Ba2Ag2Al2GaSn3 (C2) by BEEF-vdW (remark: doubtful: it includes the strain energy of another functional's geometry) -> E_form -0.33 eV/atom
Pb3TeO4I2 (Amm2, no. 38) by HISS+SOC -> calculated band gap E_g 2.49 eV
Ag5Au7(010) slab (C2/m, no. 12), 4.3 Å film by DFT (LDA) (remark: doubtful: it includes the strain energy of another functional's geometry) -> surface energy γ 1.77 J/m2
UBi2 (P4/nmm) by DFT (LDA) (remark: not the ground state) -> total magnetic moment per atom 0.63 Bohr magnetons per atom
Bi4PdRh(101) slab (P4/mmm, no. 123), 15.4 Å film by DFT (LDA) (remark: doubtful: it includes the strain energy of another functional's geometry) -> surface energy γ 0.83 J/m2
Sn2SrCs2S4 (C2/m, no. 12) by DFT-PBEsol -> electron band mass 0.41 mₑ
BiNbZr2(110) slab (P4/mmm, no. 123), 7.8 Å film by DFT-PBEsol -> surface energy γ 1.39 J/m2
AuCuLaGe2 (I-4m2, no. 119) by SevenNet-0 (machine-learned potential) -> E_form -0.58 eV/atom
KCr3S5 (C2/m) by PBEsol+U (remark: not the ground state) -> maximum spin magnetic moment on a single atom 3.281 μ_B
Ru2SrGeAs(100) slab (I4mm, no. 107), 4.2 Å film by DFT-r2SCAN -> average nearest-neighbor distance 2.553 Å, slab thickness d between the centres of the outermost atoms 2.627 Å, minimum nearest-neighbour distance 2.421 Å
WRe4Ta2 (C2/m, no. 12) by PET-OMAD-S (machine-learned potential) -> v_t (polycrystal) 2.341 km/s, Debye temperature from elastic constants 313.6 K
MnTlCs2Cl6 (Fm-3m, no. 225) by DFT-HSE06 (remark: doubtful: it includes the strain energy of another functional's geometry) -> E_form -1.59 eV/atom
Hg2CuBS4 (I-4, no. 82), silver replacing mercury (site 1 of 2), 1 in 8 by DFT-HSE06 (remark: doubtful: it includes the strain energy of another functional's geometry) -> ΔE_sub 0.76 eV
ordered CaGa0.5Al0.5 (Cmcm, no. 63), zinc replacing aluminum, 1 in 8 by DFT-PBEsol -> density of states within about 0.4 eV of the Fermi energy 0.613 states/eV per atom
BaSrCuAsO (Pm) by DFT-r2SCAN -> bulk modulus 58 GPa
SnAlAu2Ba (P4/nmm, no. 129) by r²SCAN+D3(BJ)-ATM -> density of states within about 0.4 eV of the Fermi energy 0.439 states/eV per atom
RuCoYGe2(100) slab (I-4m2, no. 119), 4.0 Å film by rev-vdW-DF2 (remark: doubtful) -> total magnetic moment per atom 0.14 Bohr magnetons per atom
Cd2Ba (Imma, no. 74), rubidium replacing barium, 1 in 8 by DFT-r2SCAN -> lattice parameter along the a axis 5.301 Å, lattice constant b 8.527 Å, unit-cell edge length c 8.486 Å, doped-site bond distance d_avg, averaged over the 16 nearest neighbours 3.870 Å, ΔV_atom/V_atom 0.418 %
ordered Sc0.875Al0.125N (Pmmm, no. 47), carbon replacing nitrogen (site 1 of 4), 1 in 16 by MACE-MPA-0 (machine-learned potential) -> ΔE_sub 3.31 eV
CuLa2SbS5 (Ima2, no. 46), phosphorus replacing antimony, 1 in 4 by DFT-HSE06 -> calculated width of the largest electronic gap close to E_F 2.409 eV, calculated energy of the lowest unoccupied state relative to the highest occupied state 2.409 eV [measured: undoped CuLa2SbS5 (Ima2): band gap 2.06 eV]
ordered Cd0.25Hg0.75S (P-43m, no. 215) by DFT-r2SCAN (remark: doubtful) -> E_form -0.34 eV/atom
Pb6S5Se (P-3m1, no. 164), nitrogen replacing sulfur (site 2 of 3), 1 in 15 by SevenNet-0 (machine-learned potential) -> ΔE_sub 3.09 eV
Ag2TbSi2(100) slab (I4/mmm, no. 139), 4.1 Å film by DFT-HSE06 -> total magnetic moment per atom 1.21 Bohr magnetons per atom
CuRhTi6 (Fmmm, no. 69), silver replacing copper, 1 in 4 by DFT-r2SCAN -> ΔE_sub 0.54 eV
NiIrY2(010) slab (Amm2, no. 38), 3.9 Å film by MGGAC -> electron work function 2.89 eV
YbRu2Ge2 (I4/mmm), neutral Ge-on-Ru antisite, 25-atom cell by DFT-HSE06 -> density of states within about 0.4 eV of the Fermi energy 0.387 states/eV per atom
Sc3C2Sb (P63/mmc, no. 194), neutral scandium-on-antimony antisite, 36-atom cell by DFT-PBEsol -> density of states within about 0.4 eV of the Fermi energy 0.536 states/eV per atom
Cu2Au3 (Fmmm, no. 69) by DFT-PBEsol -> bulk modulus 171 GPa
InGa6P7 (Imm2), neutral P vacancy (site 3 of 4), 28-atom cell by DFT-PBEsol -> calculated energy of the lowest unoccupied state relative to the highest occupied state 0.000 eV
Co12NbTaTi2 (P4/mmm, no. 123), neutral titanium monovacancy, 32-atom cell, from the pure elements by PET-OMat-S (machine-learned potential) -> E_form 4.05 eV
Rb2ZnTe2 (Ibam), P substituting for Te, 1 in 12 by PBEsol+D3 -> M_tot per cell 1 μ_B, maximum spin magnetic moment on a single atom 0.694 μ_B
Cu4Ni2Y, (101) surface slab, about 8 Å thick (on the ordered crystal's own axes), with Pd for the outermost Cu by DFT-PBEsol -> average nearest-neighbor distance 2.431 Å, vertical distance between the top and bottom atoms 6.232 Å, distance from a substituted site to the nearest host atom in the film 2.484 Å